Calculated properties

When monoclinic ordered Ga₀.₂₅Al₀.₇₅N (Pm) is calculated with DFT-HSE06, the calculated least direct gap is 4.95 eV, the density is 4.04 g/cm³ and the energy above competing phases is 4 meV/atom. Experiment gives Ga0.25Al0.75N (alloy, wurtzite, P63mc) a band gap of 5.25 eV (film, 300 K, deep-UV photoluminescence).
When LiScS2 (R-3m) is calculated with DFT-r2SCAN, the calculated least direct gap is 2.80 eV.